DFT results

PBE gives TaVAsP (Imm2) a volume of 15.7 Å³/atom.
PBE+D3(BJ) gives high cristobalite (silica) (+2.4% strain applied along the [001] axis) a theoretical band gap of 6.11 eV. Experiment gives unstrained SiO2 (quartz, P3121) a band gap of 9.0 eV (approximate).
r2SCAN gives SnSi2CGe2 (P3m1) (+1% biaxial strain parallel to (0001)) a theoretical band gap of 0.00 eV.
PBEsol gives tausonite (STO) (+1.5% biaxial strain parallel to (111)) (remark: without LO-TO splitting) a top optical phonon of 518 cm-1. Experiment gives unstrained SrTiO3 (cubic perovskite, Pm-3m) a highest zone-centre phonon of 546.1 cm⁻¹ (single crystal, 300 K, FTIR reflectivity).
r2SCAN gives SrTiO2Se (Pmm2) a lowest optical phonon at the zone centre (negative if imaginary) of -125.8 cm⁻¹.
PBEsol predicts that BST50 (BaSrTi2O6) (Fm-3m) (-2.4% biaxial strain parallel to (001)) has a density of 5.848 g/cm³, a mean distance to the nearest neighbour of 2.097 Å, a shortest distance from Ba to its first shell of neighbours of 2.718 Å, a longest distance from Ba to its first shell of neighbours of 2.775 Å and a strain normal to the (001) plane of 1.687 %.
PET-OMat-S (machine-learned potential) predicts that Rb2MnSe2 (Ibam) has a volume of 34.2 Å³/atom. In experiments on it, the volume is 33.13 Å³/atom (diffraction).
LDA gives CdZnO2 (R-3m) an energy of formation of -1.30 eV/atom.
PBE predicts that Se2MoO9 (Cmmm) (under 9 GPa pressure) has a density of states within about 0.4 eV of the Fermi level of 0.207 states/eV per atom.
PBEsol predicts that SnGeO4 (Cmmm) has a mean electron mass of 0.16 m_e.
r2SCAN gives SnGe2O6 (C2) (ordering with C2 symmetry, 67% of pairs unlike) a volume of 14.7 Å³/atom.
PBE+U predicts that SrVF7 (P21/m) has a volume of 13.1 Å³/atom.
PBEsol predicts that WMo2 (P-3m1) (+1.2% biaxial strain parallel to (0001)) has a volume of 15.7 Å³/atom.
PET-OMAD-S (machine-learned potential) gives anti-CdI2-type dititanium oxide (remark: without LO-TO splitting) a top optical phonon of 514 cm-1.
MACE-MPA-0 (machine-learned potential) gives Sr4MgTi3O10 (I-4m2) an energy relative to the Cm structure of 95.35 meV/atom.
SevenNet-l3i5 (machine-learned potential) gives CaFCl (P4/nmm) a shear modulus (Hill average) of 21.81 GPa, a Young's modulus (Hill average) of 56.25 GPa, an elastic constant C11 of 95.80 GPa, an elastic constant C12 of 32.49 GPa, an elastic constant C13 of 37.46 GPa and an elastic constant C33 of 39.69 GPa.
PBE predicts that a nanosheet of WSSe (strained -1% along both in-plane axes) has an electron affinity of 3.62 eV.
GLLB-SC gives elpasolite CLYC (Fm-3m) a theoretical band gap of 8.43 eV. In experiments on it, the band gap is 7.5 eV (estimate from optical spectroscopy).
r2SCAN predicts that PbSc2TiO6 (R32) (under 6 GPa pressure) has a lattice constant a of 5.532 Å, a lattice constant c of 13.87 Å, a density of 5.976 g/cm³ and a mean distance to the nearest neighbour of 1.964 Å.
PBE+U predicts that Rb2KMn3F9 (P63/mmc) has a volume of 16.5 Å³/atom.
vdW-DF-C09 predicts that MgZnO2 (P3m1) (-1.5% strain applied along the [0001] axis) has an energy relative to the unstrained cell of 0.555 meV/atom and a uniaxial stress, positive in tension of -0.968 GPa.
PBEsol gives Sn2PO4Cl (Ama2) a volume of 17.3 Å³/atom. As measured, it has a volume of 17.37 Å³/atom (diffraction).
r2SCAN predicts that SiGe (P63/mmc) has a density of states within about 0.2 eV of the Fermi level of 0.346 states/eV per atom.
PET-OMat-S (machine-learned potential) gives Ti3NbNi2Al6 (P2/m) a volume of 15.0 Å³/atom.